## La2Pd2GeSb [P-6m2]
r²SCAN results
shear modulus: 30.7 GPa
Young's modulus: 82.4 GPa
Poisson ratio: 0.34
density: 7.73 g/cm³
hydrostatic bulk modulus: 83.1 GPa
universal anisotropy index: 0.33

## CsCdAsS3 [P21/c]
r²SCAN+rVV10 results
shear modulus: 10.1 GPa
Young's modulus: 25.6 GPa
Poisson ratio: 0.27
density: 3.92 g/cm³
hydrostatic bulk modulus: 17.5 GPa
universal anisotropy index: 1.1

## Zn₄CoTi₅ [P4/mmm, No. 123]
r²SCAN results
shear modulus: 54.2 GPa
Young's modulus: 142 GPa
Poisson ratio: 0.31
density: 6.18 g/cm³
hydrostatic bulk modulus: 121 GPa
universal anisotropy index: 4.7

## RuW₂Ta₂ [I4/mmm, No. 139]
r²SCAN results
shear modulus: 108 GPa
Young's modulus: 288 GPa
Poisson ratio: 0.33
density: 17 g/cm³
hydrostatic bulk modulus: 279 GPa
universal anisotropy index: 0.13

## PtRh₂Fe₃ [P4/mmm, No. 123]
r²SCAN results
shear modulus: 92.1 GPa
Young's modulus: 242 GPa
Poisson ratio: 0.31
density: 11.7 g/cm³
hydrostatic bulk modulus: 213 GPa
universal anisotropy index: 1.5

## Au₆LaSi₂ [P4/mmm, No. 123]
r²SCAN results
shear modulus: 23.4 GPa
Young's modulus: 66.0 GPa
Poisson ratio: 0.41
density: 13.5 g/cm³
hydrostatic bulk modulus: 117 GPa
universal anisotropy index: 3.0

## Co₄Fe [I4/mmm, No. 139]
r²SCAN results
shear modulus: 106 GPa
Young's modulus: 271 GPa
Poisson ratio: 0.27
density: 8.67 g/cm³
hydrostatic bulk modulus: 201 GPa
universal anisotropy index: 1.0

## Pb₄Ni₃La₄ [R3, No. 146]
r²SCAN results
shear modulus: 17.8 GPa
Young's modulus: 47.9 GPa
Poisson ratio: 0.35
density: 8.89 g/cm³
hydrostatic bulk modulus: 53.0 GPa
universal anisotropy index: 0.68

## Ni₁₂Mn₃Si [P4/mmm, No. 123]
r²SCAN results
shear modulus: 100 GPa
Young's modulus: 257 GPa
Poisson ratio: 0.28
density: 8.47 g/cm³
hydrostatic bulk modulus: 197 GPa
universal anisotropy index: 1.1

## V₃BaO₈ [P1̄, No. 2]
r²SCAN+U results
shear modulus: 35.0 GPa
Young's modulus: 85.9 GPa
Poisson ratio: 0.23
density: 4.34 g/cm³
hydrostatic bulk modulus: 48.6 GPa
universal anisotropy index: 2.1

## La5P4S [Immm]
r²SCAN+rVV10 results
shear modulus: 48.3 GPa
Young's modulus: 121 GPa
Poisson ratio: 0.25
density: 5.20 g/cm³
hydrostatic bulk modulus: 80.2 GPa
universal anisotropy index: 0.82

## Bi₂SrO₄ [I4₁, No. 80]
r²SCAN results
shear modulus: 15.7 GPa
Young's modulus: 42.8 GPa
Poisson ratio: 0.36
density: 7.21 g/cm³
hydrostatic bulk modulus: 50.5 GPa
universal anisotropy index: 1.3
experiment: Bi2SrO4 (C2/m): density = 7.392 g/cm³ (from XRD lattice parameters)

## Zn₅ZrSc₂ [I4/mmm, No. 139]
r²SCAN results
shear modulus: 38.7 GPa
Young's modulus: 102 GPa
Poisson ratio: 0.32
density: 6.17 g/cm³
hydrostatic bulk modulus: 93.0 GPa
universal anisotropy index: 1.8

## SnZnCu₂S₄ [P4̄2c, No. 112]
r²SCAN results
shear modulus: 32.0 GPa
Young's modulus: 84.4 GPa
Poisson ratio: 0.32
density: 4.60 g/cm³
hydrostatic bulk modulus: 77.2 GPa
universal anisotropy index: 0.92
experiment: SnZnCu2S4 (ordered kesterite, I-4): bulk modulus = 74 GPa (300 K, high-pressure powder XRD); SnZnCu2S4 (tetragonal): density = 4.55 g/cm³ (calculated from X-ray cell)

## Sr2Co3O8 [P-1]
r²SCAN+U results
shear modulus: 49.3 GPa
Young's modulus: 132 GPa
Poisson ratio: 0.34
density: 5.10 g/cm³
hydrostatic bulk modulus: 131 GPa
universal anisotropy index: 2.2

## MoWV₂C₃ [Cm, No. 8]
r²SCAN results
shear modulus: 172 GPa
Young's modulus: 426 GPa
Poisson ratio: 0.24
density: 9.39 g/cm³
hydrostatic bulk modulus: 266 GPa
universal anisotropy index: 0.19

## Mg₄CaBa₃ [P4/mmm, No. 123]
r²SCAN results
shear modulus: 12.0 GPa
Young's modulus: 29.5 GPa
Poisson ratio: 0.23
density: 2.91 g/cm³
hydrostatic bulk modulus: 18.3 GPa
universal anisotropy index: 1.7

## TaBa₃P₃O [Pnma, No. 62]
r²SCAN+rVV10 results
shear modulus: 18.2 GPa
Young's modulus: 48.3 GPa
Poisson ratio: 0.32
density: 4.85 g/cm³
hydrostatic bulk modulus: 45.4 GPa
universal anisotropy index: 1.1

## Zr3VS8 [R-3m]
r²SCAN+rVV10 results
shear modulus: 18.8 GPa
Young's modulus: 48.1 GPa
Poisson ratio: 0.28
density: 3.62 g/cm³
hydrostatic bulk modulus: 28.5 GPa
universal anisotropy index: 13

## InLiI₄ [P2₁/c, No. 14]
r²SCAN+rVV10 results
shear modulus: 7.1 GPa
Young's modulus: 17.8 GPa
Poisson ratio: 0.25
density: 4.61 g/cm³
hydrostatic bulk modulus: 11.5 GPa
universal anisotropy index: 0.40

## NbAgS₄ [P1, No. 1]
r²SCAN results
shear modulus: 9.7 GPa
Young's modulus: 25.9 GPa
Poisson ratio: 0.34
density: 3.91 g/cm³
hydrostatic bulk modulus: 14.9 GPa
universal anisotropy index: 20

## Au₂SrO₄ [I4₁/a, No. 88]
r²SCAN results
shear modulus: 45.1 GPa
Young's modulus: 119 GPa
Poisson ratio: 0.32
density: 9.22 g/cm³
hydrostatic bulk modulus: 105 GPa
universal anisotropy index: 0.99

## Zn₃TaTi₂ [P4/mmm, No. 123]
r²SCAN results
shear modulus: 74.9 GPa
Young's modulus: 189 GPa
Poisson ratio: 0.26
density: 8.45 g/cm³
hydrostatic bulk modulus: 133 GPa
universal anisotropy index: 1.2

## orthorhombic-I ZrO2 [Pbca]
r²SCAN results
shear modulus: 112 GPa
Young's modulus: 288 GPa
Poisson ratio: 0.29
density: 6.04 g/cm³
hydrostatic bulk modulus: 224 GPa
universal anisotropy index: 0.12
experiment: bulk modulus = 220 GPa (high-pressure orthorhombic-I, powder, isothermal, zero-pressure value from 10-25 GPa data, derivative assumed 5, static compression); ZrO2 (monoclinic, P21/c): shear modulus = 97 GPa (polycrystal, extrapolated to zero porosity); ZrO2 (phase not stated): Young's modulus = 200 GPa (ceramic, in tension), Poisson's ratio = 0.3 (commercial gauge block ceramic), density = 6.1 g/cm³ (ceramic, hot isostatically pressed)

## Dy₂RbCl₇ [Pnma, No. 62]
r²SCAN+rVV10 results
shear modulus: 9.0 GPa
Young's modulus: 24.0 GPa
Poisson ratio: 0.33
density: 4.01 g/cm³
hydrostatic bulk modulus: 19.9 GPa
universal anisotropy index: 6.3

## Sc3RhIr2Sn3 [P-62m]
r²SCAN results
shear modulus: 57.4 GPa
Young's modulus: 151 GPa
Poisson ratio: 0.32
density: 9.68 g/cm³
hydrostatic bulk modulus: 129 GPa
universal anisotropy index: 1.1

## MgRhSn [P-62m]
r²SCAN results
shear modulus: 39.8 GPa
Young's modulus: 106 GPa
Poisson ratio: 0.33
density: 7.55 g/cm³
hydrostatic bulk modulus: 98.6 GPa
universal anisotropy index: 0.77

## Cu₃PtMg₂ [R3̄m, No. 166]
r²SCAN results
shear modulus: 56.7 GPa
Young's modulus: 148 GPa
Poisson ratio: 0.30
density: 8.20 g/cm³
hydrostatic bulk modulus: 124 GPa
universal anisotropy index: 0.42

## PbSeO₄ [P2₁/c, No. 14]
r²SCAN results
shear modulus: 23.7 GPa
Young's modulus: 62.4 GPa
Poisson ratio: 0.32
density: 6.42 g/cm³
hydrostatic bulk modulus: 56.1 GPa
universal anisotropy index: 0.83
experiment: density = 6.37 g/cm³ (293 K)

## Rh₃Er₂Si [R3̄m, No. 166]
r²SCAN results
shear modulus: 62.2 GPa
Young's modulus: 165 GPa
Poisson ratio: 0.33
density: 11.1 g/cm³
hydrostatic bulk modulus: 160 GPa
universal anisotropy index: 1.3

## LaBi3S6 [P21/m]
r²SCAN+rVV10 results
shear modulus: 20.2 GPa
Young's modulus: 53.0 GPa
Poisson ratio: 0.31
density: 6.13 g/cm³
hydrostatic bulk modulus: 46.1 GPa
universal anisotropy index: 0.87

## Pt₄Mg₇La₃ [C2/m, No. 12]
r²SCAN results
shear modulus: 22.0 GPa
Young's modulus: 59.6 GPa
Poisson ratio: 0.36
density: 7.28 g/cm³
hydrostatic bulk modulus: 68.4 GPa
universal anisotropy index: 0.84